Simulation summary

ordered Mg0.5Zn0.5O (R3m), +1.5% (0001) biaxial strain, out-of-plane dimension fixed by WC => theoretical lowest direct bandgap 1.665 eV; vs expt.: Mg0.5Zn0.5O (alloy, P63mc): band gap 4.5 eV (film)
ordered Mg0.25Zn0.75O (Cm) by DFT (PBE) => theoretical lowest direct bandgap 1.260 eV; vs expt.: Mg0.25Zn0.75O (alloy, wurtzite, P63mc): band gap 3.8 eV (film, 300 K, optical absorption)
InNaS2 (Pna21) by PBE0@PBE => theoretical lowest direct bandgap 3.846 eV
ZnTe (P63mc), (0001) plane strained biaxially by -2% by HSE06@PBE => theoretical lowest direct bandgap 2.245 eV; vs expt.: unstrained ZnTe (F-43m): band gap 2.26 eV (298 K)
GaIn2ScO6 (R3) by DFT-LDA => theoretical lowest direct bandgap 2.575 eV
Ge2As2Te5 (P-3m1) by DFT (PBE) => theoretical lowest direct bandgap 0.383 eV
SnSi3O8 (P3), -1.5% biaxial strain in the (0001) plane by DFT (PBEsol) => theoretical lowest direct bandgap 3.469 eV
ordered Hf0.5Zr0.5O2 (Cmmm) by DFT (PBE) => theoretical lowest direct bandgap 3.663 eV
ZrPbO3 (Pnma) by DFT (r2SCAN) => theoretical lowest direct bandgap 3.143 eV
ordered MgS0.8Se0.2 (R3m) by PBE0+D3(BJ) => theoretical lowest direct bandgap 4.308 eV
ordered Cd2Bi3I0.5Cl0.5 (C2) by GLLB-SC => theoretical lowest direct bandgap 0.800 eV
TiO2 (P41212), at p = 4.5 GPa by PBE0 => theoretical lowest direct bandgap 5.872 eV; vs expt.: TiO2 (anatase, I41/amd) at ambient pressure: smallest direct gap 3.98 eV (experiment quoted from earlier work)